First-principles data

[r2SCAN] K2Mg(CO3)2 in R-3m: bulk modulus = 64 GPa [lab value: bulk modulus = 57 GPa (single crystal, synchrotron single-crystal XRD in a diamond-anvil cell)]
[r2SCAN+U] monoclinic La2MnO6Zn in C2/m, #12: bulk modulus = 172 GPa
[r2SCAN] TaV5Rh2 in P-4m2: bulk modulus = 232 GPa
[r2SCAN] La2NiSn3 in Cm: bulk modulus = 67 GPa
[r2SCAN] tetragonal Al3Ni4Ti in P4/mmm, #123: bulk modulus = 177 GPa
[r2SCAN+U] Mn2(CO3)3 in P1: bulk modulus = 33 GPa
[r2SCAN] Fe2Ni3Rh3 in Pmmm: bulk modulus = 220 GPa
[r2SCAN] orthorhombic LaMg5Rh2 in Immm, #71: bulk modulus = 61 GPa